Calculated properties

| Crystal | Symmetry | Case | Theory | Result | experiment |
|---|---|---|---|---|---|
| MnGeBO₅ | P2₁/m, No. 11 | - | r2SCAN+U | largest atomic magnetic moment 3.29 μ_B; μ0M 0.00 T; energy of the lowest non-ferromagnetic order relative to the ferromagnetic state -58 meV per magnetic atom | - |
| Zr₂SnO₂(102) | I4/mmm, No. 139 | - | r2SCAN | work function 3.69 eV | - |
| KClO₃ | P6̄, No. 174 | - | r2SCAN | mean atomic volume 22.1 Å³/atom | KClO3 (P21/m): volume 17.05 Å³/atom (diffraction) |
| TeSO₆ | P1̄, No. 2 | - | r2SCAN+U+rVV10 | mean atomic volume 12.6 Å³/atom | - |
| TiGeMoS₄ | P1̄, No. 2 | - | r2SCAN+rVV10 | largest atomic magnetic moment 0.30 μ_B; μ0M 0.00 T; energy of the lowest non-ferromagnetic order relative to the ferromagnetic state -10 meV per magnetic atom | - |
| Hf4Fe7Co | P-3m1 | - | r2SCAN | G-modulus 87 GPa; tensile modulus 219 GPa | - |
| Zr2AuIn2 | Pbam | - | r2SCAN | mean atomic volume 21.1 Å³/atom | - |
| Mn₂TiSi | P4/mmm, No. 123 | - | r2SCAN | net magnetization 0.79 μ_B/atom | - |
| SiTe₂ | P2₁/c, No. 14 | - | r2SCAN+rVV10 | net magnetization 0.00 μ_B/atom | - |
| GeSi₂O₂ | P222₁, No. 17 | no spin | r2SCAN | mean atomic volume 16.6 Å³/atom | - |
| CuAlS₂ | P4̄2m, No. 111 | - | HSE06 | theoretical min. direct gap 3.37 eV | CuAlS2 (I-42d): band gap 3.45 eV |
| Mn₃Zn | P4/mmm, No. 123 | - | r2SCAN | largest atomic magnetic moment 3.79 μ_B; μ0M 0.76 T; magnitude of the spin polarization at the Fermi level 2 %; energy of the lowest non-ferromagnetic order relative to the ferromagnetic state -168 meV per magnetic atom | - |